DFT results

PET-MAD-S 1.6 (machine-learned potential) gives ScGaAl2N4 (No. 6) ((010) in-plane biaxial strain of +3%) an average volume per atom of 12.1 Å³/atom.

r²SCAN gives Sb2S2Te (No. 139) (P = 3 GPa) an average volume per atom of 24.4 Å³/atom.

PBE+D3(BJ) predicts that PbO (No. 129) (at the lattice parameters of SnO) (remark: doubtful) has a calculated energy gap of 0.29 eV. As measured, unstrained PbO (tetragonal alpha-PbO, P4/nmm) has a band gap of 1.9 eV (optical measurement).

r²SCAN predicts that MnCoPt6 (No. 123) has a net magnetization of 1.02 μ_B/atom.

r²SCAN predicts that NaLi2Bi3S6 (No. 12) (+3% equibiaxial strain in (010), other strain components zero) (remark: without LO-TO splitting) has an ω_max(Γ) of 252 1/cm.

RPBE predicts that ordered Zr0.75Hf0.25O2 (No. 25) (+3% axial strain in the [001] direction) has a CBM effective mass of 0.91 m0.

r²SCAN gives LaRhO3 (R-3c) an average volume per atom of 12.4 Å³/atom. When LaRhO3 (Pnma) is measured, the volume is 12.43 Å³/atom (294 K, diffraction).

PBE+D3 gives LiAgClBr (No. 123) ((100) in-plane biaxial strain of +2.4%) a lowest zone-center optical phonon frequency (negative if imaginary) of -138.2 1/cm.

GFN1-xTB (tight binding) predicts that lonsdaleite Si has an isotropic shear modulus μ (Hill approximation) of 44.85 GPa, an E_Hill of 114.0 GPa, an elastic stiffness c11 of 150.9 GPa, an elastic stiffness c12 of 53.31 GPa and an elastic stiffness c13 of 41.76 GPa. As measured, Si (Fd-3m) has a shear modulus of 64.1 GPa. As measured, Si (phase not stated) has a Young's modulus of 160 GPa (membrane material).

rev-vdW-DF2 predicts that ordered Si0.5Ge2.5Sb4 (No. 6) (remark: doubtful: it includes the strain energy of another functional's geometry) has an enthalpy of formation of 0.32 eV/atom.

PBEsol gives Mg2GeSiN4 (No. 4) ((010) in-plane biaxial strain of +1%) a CBM effective mass of 0.30 m0.

SCAN predicts that Nb5Si3 (I4/mcm) (+3% biaxial strain in the (001) plane, other dimensions held) has a density of states within about 0.4 eV of the Fermi energy of 0.409 states/eV per atom.

r²SCAN gives CoCr2O4 spinel a net magnetization of 0.43 μ_B/atom. When it is measured, the saturation moment per atom is 0.0257 μB (spinel).

PBE gives YCr4Al8 (No. 139) an enthalpy of formation of -0.22 eV/atom.

PBE predicts that CoPtCuNi (No. 99) has a net magnetization of 0.60 μ_B/atom.

r²SCAN gives BiP4TaO10 (No. 7) an enthalpy of formation of -1.80 eV/atom.